| Formula | Symmetry | Case | experimental value | Functional | Remark | Result |
|---|---|---|---|---|---|---|
| RhCuAl2 | P4/mmm | Hg(Al) center, 1 of 16 replaced | - | WC | - | density of states N(E) averaged over approximately E_F ± 0.4 eV 0.316 states/eV per atom |
| SnAsSe3 | - | In(Sn) center in a sheet, 1 of 6 replaced | - | PBE | doubtful: it includes the strain energy of another functional's geometry | substitutional energy 0.02 eV |
| PtZn2 | Fm-3m | neutral V(Zn) center, 24-atom supercell, Zn-rich conditions | - | r²SCAN | doubtful | E_form 1.79 eV |
| CdCl2 | - | Br(Cl) center in a sheet, 1 of 24 replaced | - | HSE06 | - | E_vac − E_VBM 8.76 eV |
| KSbO2(001) | C2/c | 11.5 Å thick | - | PBEsol | - | specific surface energy 0.34 J/m2 |
| Ga2Al3As4Sb | R3m | (11-20) surface, 6.1 Å film | - | PBEsol | doubtful: the gap is so narrow that the bands may be crossed or inverted | calculated E_g (direct) 0.151 eV |
| vacancy-ordered double perovskite Cs2ZrCl6 | - | - | volume 31.50 Å³/atom (diffraction) | PET-OMat-S (machine-learned potential) | - | cell volume per atom 34.7 Å³ per atom |
| Al2NP | R3m | - | - | r²SCAN0 | - | calculated widest DOS gap near the Fermi level E_F 1.239 eV; calculated energy separation between the highest filled and lowest empty states 1.239 eV |
| Hf2SiGeO8 | P-1 | - | - | PBEsol | - | density 7.840 g cm⁻³; average nearest-neighbor distance 1.856 angstrom; lattice constant a 4.589 angstrom; b-axis lattice constant 5.373 angstrom; lattice parameter c 5.396 angstrom; avg. distance from Si to its 6 NNs 1.821 angstrom |
| Ta2NbC3(10-10) | P-3m1 | 10.9 Å thick | - | rev-vdW-DF2 | - | work function φ 4.57 eV |
| BaAgO2(001) | Cmcm | 6.6 Å thick | - | rev-vdW-DF2 | - | calculated energy band gap 0.00 eV |
| ordered Sn0.5Ge0.5Se | Pmc21 | atomically thin sheet, number of layers: 2 | - | HSE06@PBE | doubtful | CBM depth below vacuum 3.82 eV |
| FeSe | - | atomically thin sheet | - | LDA | - | work function φ 4.53 eV |
| PbCdF4 | R-3m | Ga substituting for Pb, 25% Ga | - | PBE | - | average of the 8 shortest interatomic distances from the doping site 2.341 angstrom; volumetric strain based on volume per atom 0.468 % |
| InGa3As4 | P-43m | Cd substituting for Ga, 1 in 12 | In0.25Ga0.75As (alloy, F-43m): band gap 1.18 eV (film, strained on GaAs, optical measurement) | r²SCAN | - | calculated widest DOS gap near the Fermi level E_F 0.491 eV; calculated energy separation between the highest filled and lowest empty states 0.000 eV |
| Ga2Al4PAs5 | Cm | Si substituting for As (site 1 of 5), 1 in 15 | - | PBEsol | - | calculated widest DOS gap near the Fermi level E_F 0.831 eV; calculated energy separation between the highest filled and lowest empty states 0.000 eV |
| Si3C5 | P-43m | Al(C) center (next to 1 C), 1 of 40 replaced | - | r²SCAN | doubtful | M_tot per cell 0.998 Bohr magnetons |
| ReFe3(10-11) | P63/mmc | 8.8 Å thick | - | r²SCAN | doubtful | calculated energy band gap 0.00 eV |
| chalcopyrite MgSnAs2(110) | - | 8.7 Å thick | - | LDA | - | E_vac − E_VBM 5.31 eV |
| VS2(100) | P42/mnm | 17.0 Å thick | - | PBEsol | - | density of states N(E) averaged over approximately E_F ± 0.2 eV 0.816 states/eV per atom |
| FeNiB2(010) | Amm2 | 8.7 Å thick | - | WC | - | work function φ 4.56 eV |
| IrCu5Al6 | Pmmm | Au(Cu) center (next to 8 Al, 5 Cu and 1 Ir), 1 of 10 replaced | - | PBE | - | density of states N(E) averaged over approximately E_F ± 0.4 eV 0.234 states/eV per atom |
| K6ZnS4 | P63mc | As(S) center (7-fold site), dopant: As, 12.5% | - | TPSS | - | M_tot per cell 0.999 Bohr magnetons; maximum atom-resolved spin moment 0.327 Bohr magnetons |
| ordered PbSe0.5S0.5 | P4/mmm | - | - | PBE | doubtful: the cell and its end members may not have kept one structure | excess enthalpy over a mechanical mixture of Fm-3m PbS and Fm-3m PbSe 12.63 meV atom⁻¹ |